Formula, Space group, System, Method, V/N [Å^3/atom], expt.
NiHfP, P-6m2, -, HISS+SOC, 14.1, -
TaCaP2, R-3m, -, r2SCAN+SOC, 19.2, -
hexagonal Pd2Ge, -, +3% biaxial strain parallel to (0001), PBEsol, 14.7, -
YSi2, P6/mmm, uniaxial [1-100] strain of +2.4%, PBEsol, 18.5, unstrained YSi2 (P6/mmm): volume 17.53 Å³/atom (diffraction)
Zn3CdSe2STe, Cm, -, Stillinger-Weber (force field), 24.6, -
ZnMg2S3, Cc, -, PET-OMat-S (machine-learned potential), 22.1, -
PdFe2Pt, P4/mmm, -, EAM (force field), 13.0, -
La4Ni3PtBi4, P-43m, -, MACE-MPA-0 (machine-learned potential), 26.0, -
L21 InCu2Sc, -, -, BLYP, 17.3, volume 16.09 Å³/atom (diffraction)
TiWTaC3, R3, -, PBEsol, 10.7, -
Ta4AsP7, P1, -, r²SCAN, 16.2, -
ZrTe2S6, C2/m, -1% biaxial strain in the (001) plane, PET-OMat-S+D3(BJ) (machine-learned potential), 23.3, -
ZnSn2PbS4, Cm, +3% biaxial strain parallel to (100), PET-MAD-S 1.6 (machine-learned potential), 26.5, -
In3GaPAs3, Cm, -, PBEsol, 26.0, -
MgGeN2, I-42d, -, B3PW91, 11.7, -
L12 Ir3Ta, Pm-3m, under 2 GPa, r²SCAN, 14.7, Ir3Ta (Pm-3m) at ambient pressure: volume 14.67 Å³/atom (diffraction)
Cs6OTe2, P-3m1, -, SevenNet-l3i5 (machine-learned potential), 43.8, -
GaZn2CuTe4, I-42m, -0.8% biaxial strain parallel to (100), PBEsol, 27.1, -
NbLaCa2O6, R3, -1% biaxial strain parallel to (0001), PBEsol, 14.0, -
rock-salt TiC, -, -, PBEsol, 9.9, volume 10.13 Å³/atom (diffraction)
SrCaPt2Mg, Imm2, -, PET-MAD-S 1.6 (machine-learned potential), 23.4, -
Al5InAs3Sb3, P3m1, -, r2SCAN-L, 27.0, -
Nb2Cr3Mo, R-3m, -1% biaxial strain in the (0001) plane, PBEsol, 14.2, -
PtBaTe, P-6m2, -, N12, 28.2, -
Lu2LiO3H, Immm, -, WC, 9.7, -
InGaY3N5, Imm2, -, r²SCAN, 13.4, -
PtLaP, I41md, -, HSE12s, 21.0, -
PbTe, P63/mmc, -1.6% uniaxial strain along [11-20], PBEsol, 33.8, "unstrained PbTe (Fm-3m): volume 33.36 Å³/atom (120 K, diffraction)"
Nb2TiPtS8, P3m1, -, rVV10, 19.9, -
AlIr2YLa, C2, -, PBEsol, 20.6, -
NiSiGe, F-43m, -, optPBE-vdW, 15.0, -
WGe2, I4/mmm, uniaxial [100] strain of +1.5%, r2SCAN+SOC, 15.2, -